Within r2SCAN+U, hexagonal GaSc2FeCoO7 (space group P63mc, No. 186) is found to have a bulk elastic modulus of 187 GPa.

tetragonal InAuHg2Te4 (space group I-42m, No. 121) was studied in r2SCAN+rVV10, where its bulk elastic modulus equals 47 GPa.

orthorhombic Au2BaGeS4 (space group Pban, No. 50) was studied in r2SCAN, where its bulk elastic modulus equals 30 GPa.

cubic Nb3Ru4K8SbO24 (space group Pm-3m, No. 221) was studied in r2SCAN, where its bulk elastic modulus equals 188 GPa.

monoclinic Pd2CuF6 (space group P21/c, No. 14) was studied in r2SCAN+rVV10, where its bulk elastic modulus equals 71 GPa.

monoclinic NbAl2MnLi3O7 (space group Pc, No. 7) was studied in r2SCAN, where its bulk elastic modulus equals 151 GPa.

Within r2SCAN, rhombohedral Cr3KCs2H12 (space group R-3m, No. 166) is found to have a bulk elastic modulus of 29 GPa.

Within r2SCAN, tetragonal Zn3Ni4Mg (space group I4/mmm, No. 139) is found to have a bulk elastic modulus of 150 GPa.

Within r2SCAN+rVV10, Sr2PdPt (space group Amm2) is found to have a bulk elastic modulus of 52 GPa.

Cr2ReC (space group R-3m) (no spin) was studied in r2SCAN, where its bulk elastic modulus equals 323 GPa.

Na4MgWO6 (space group P-1) was studied in r2SCAN+rVV10, where its bulk elastic modulus equals 90 GPa.

Within r2SCAN, rhombohedral chromium diboride (space group R-3m, No. 166) is found to have a bulk elastic modulus of 280 GPa. Experimentally, CrB2 (P6/mmm) has a bulk modulus of 230 GPa (powder, high-pressure X-ray diffraction).

Within r2SCAN+U, monoclinic V7NbO8 (space group C2/m, No. 12) is found to have a bulk elastic modulus of 184 GPa.

Within r2SCAN, trigonal Si4C4HCl (space group P3m1, No. 156) is found to have a bulk elastic modulus of 85 GPa.

rhombohedral Ti3MgO6 (space group R3, No. 146) was studied in r2SCAN, where its bulk elastic modulus equals 206 GPa.

Within r2SCAN, monoclinic Nb3K2SbO11 (space group C2/c, No. 15) is found to have a bulk elastic modulus of 176 GPa.

Within r2SCAN, Remeika phase Sn13Rh4Ca3 is found to have a bulk elastic modulus of 80 GPa.

hexagonal YCaTe2 (space group P63/mmc, No. 194) was studied in r2SCAN+rVV10, where its bulk elastic modulus equals 52 GPa.

hexagonal SnNiMg2 (space group P63/mmc, No. 194) was studied in r2SCAN, where its bulk elastic modulus equals 77 GPa.

Within r2SCAN, TaNi3CuZn2Al (space group P4/nmm) is found to have a bulk elastic modulus of 172 GPa.

Within r2SCAN+U, orthorhombic NiMg5CuLiO8 (space group Immm, No. 71) is found to have a bulk elastic modulus of 167 GPa.

perovskite sodium nickel fluoride was studied in r2SCAN, where its bulk elastic modulus equals 84 GPa.

trigonal FeMn2V3 (space group P-3m1, No. 164) was studied in PBEsol, where its bulk elastic modulus equals 265 GPa.

Within r2SCAN+rVV10, monoclinic Ba5Ti4GeB10O30 (space group C2/c, No. 15) is found to have a bulk elastic modulus of 112 GPa.

tetragonal aluminum sulfide (space group I-42d, No. 122) was studied in r2SCAN, where its bulk elastic modulus equals 4 GPa.

Within r2SCAN, cubic In7Co3 (space group Im-3m, No. 229) is found to have a bulk elastic modulus of 75 GPa.

hexagonal calcium fluoride (space group P-62m, No. 189) was studied in r2SCAN, where its bulk elastic modulus equals 98 GPa. In experiments on CaF2 (Fm-3m), the bulk modulus is 82.71 GPa (single crystal).

monoclinic RuFeNa2O6 (space group P21/c, No. 14) was studied in r2SCAN+U, where its bulk elastic modulus equals 126 GPa.

monoclinic SrB2O5H2 (space group P2/c, No. 13) was studied in r2SCAN+rVV10, where its bulk elastic modulus equals 105 GPa.

Within r2SCAN, hexagonal Fe6Mn (space group P-6m2, No. 187) is found to have a bulk elastic modulus of 147 GPa.

Within r2SCAN, SiB20P20 (space group I-4m2) is found to have a bulk elastic modulus of 167 GPa.

Within r2SCAN, cubic hafnium oxysulfide (space group P213, No. 198) is found to have a bulk elastic modulus of 151 GPa.